HSE12 predicts that beta-Bi2Ti4O11 (+1% uniaxial strain along [010]) has a theoretical lowest direct bandgap of 4.440 eV.
r2SCAN gives BaPbTe2 (space group R-3m) a theoretical lowest direct bandgap of 2.019 eV.
HSE06 predicts that MgLuAlO4 (space group Imma) has a theoretical lowest direct bandgap of 5.042 eV.
HSE06 predicts that CaSb2S3O (space group Cm) has a theoretical lowest direct bandgap of 2.206 eV.
HSE06 gives CaPbO3 (space group R-3) (on the lattice of CaSnO3) a theoretical lowest direct bandgap of 3.681 eV.
r2SCAN predicts that ZB GaAs (+3% uniaxial strain along [001]) has a theoretical lowest direct bandgap of 0.745 eV. Measurements on unstrained GaAs (F-43m) find a band gap of 1.5 eV (300 K).
PBE0-1/3 predicts that HfSnS4 (space group P3m1) (-0.75% biaxial strain in the (0001) plane) has a theoretical lowest direct bandgap of 3.832 eV.
OFR2 gives Ag2PdF3Br (space group Amm2) a theoretical lowest direct bandgap of 0.756 eV.
r²SCAN0 predicts that Al3NPAs (space group Imm2) (at 2.5 GPa) has a theoretical lowest direct bandgap of 2.197 eV.
TASK predicts that GeSb2Se4 (space group R-3m) has a theoretical lowest direct bandgap of 0.666 eV.
r²SCAN0 gives ZrSe2 (space group R-3m) (at 2 GPa) a theoretical lowest direct bandgap of 2.616 eV. In the lab, ZrSe2 (P-3m1) at ambient pressure shows a smallest direct gap of 1.61 eV.
optB88-vdW gives Ag2HgSe4 (space group I41/a) (remark: doubtful: the gap is so narrow that the bands may be crossed or inverted) a theoretical lowest direct bandgap of 0.232 eV.